Calculated properties

Calculations on ScOBr in P4/nmm, tetragonal with HSE06+D3 yield a volume of 22.7 Å³/atom. Experimentally, ScOBr (Pmmn) has a volume of 20.36 Å³/atom (293 K, diffraction).
Calculations on YBi2ReO8 in P-1 with r2SCAN yield a volume of 14.8 Å³/atom.
With r2SCAN+D4, we obtain for ScSiTe in P4/nmm, tetragonal a volume of 21.2 Å³/atom.
Calculations on Sc2CO in I41/amd, tetragonal with r2SCAN yield a volume of 11.9 Å³/atom.
Calculations on Ir3LuB2 in P6/mmm, hexagonal with r2SCAN yield a volume of 13.2 Å³/atom.
Calculations on Sn2Cs2S3 in I213, cubic with r2SCAN+rVV10 yield a volume of 39.3 Å³/atom.
Calculations on hexagonal GaYO3 in P63cm, hexagonal with r2SCAN yield a volume of 12.3 Å³/atom.
With r2SCAN, we obtain for Cd2Ni9B9 in Cmcm, orthorhombic a volume of 9.2 Å³/atom.
Calculations on Ru2GaGe in P21 with r2SCAN yield a volume of 14.1 Å³/atom.
Calculations on Sn2Ni2La in P4/nmm, tetragonal with r2SCAN yield a volume of 20.3 Å³/atom.
Calculations on Pb2Pt6P in I4/mmm, tetragonal with r2SCAN yield a volume of 18.0 Å³/atom.
Calculations on CsCl-type CsH in Pm-3m, cubic with r2SCAN yield a volume of 27.8 Å³/atom. In the lab, CsH (Fm-3m) shows a volume of 32.40 Å³/atom (diffraction).
With r2SCAN, we obtain for CsBS2 in P-6m2, hexagonal a volume of 33.9 Å³/atom.
With r2SCAN+rVV10, we obtain for K4GeSe4 in P-43n, cubic a volume of 31.9 Å³/atom.
Calculations on Pd6GdCa in Pmma, orthorhombic with r2SCAN yield a volume of 17.3 Å³/atom.
Calculations on AcAlF6 in R-3 with r2SCAN+rVV10 yield a volume of 11.9 Å³/atom.